Task: estimate the HSE06@PBE result for matlockite-type bismuth oxychloride (at p = 6 GPa) (remark: doubtful: the step to a band edge, which was taken from another method's bands, may not hold here).
Answer: calculated E_gap 3.77 eV
Measurements on BiOCl (P4/nmm) at ambient pressure find a band gap of 3.19 eV.

Q: What does PET-OMAD-S (machine-learned potential) give for PdSi in P63/mmc?
A: The volume is 15.4 Å³/atom.
Experimentally, PdSi (Pnma) has a volume of 14.65 Å³/atom (diffraction).

Task: estimate the DFT (LDA) result for 1T-titanium diselenide (at p = 4 GPa).
Answer: volume 18.6 Å³/atom
In the lab, TiSe2 (P-3m1) at ambient pressure shows a volume of 21.60 Å³/atom (diffraction).

Task: estimate the LAK result for tetragonal scandium tantalate in P4̄m2.
Answer: directionally averaged hole effective mass (harmonic mean) 1.329 m_e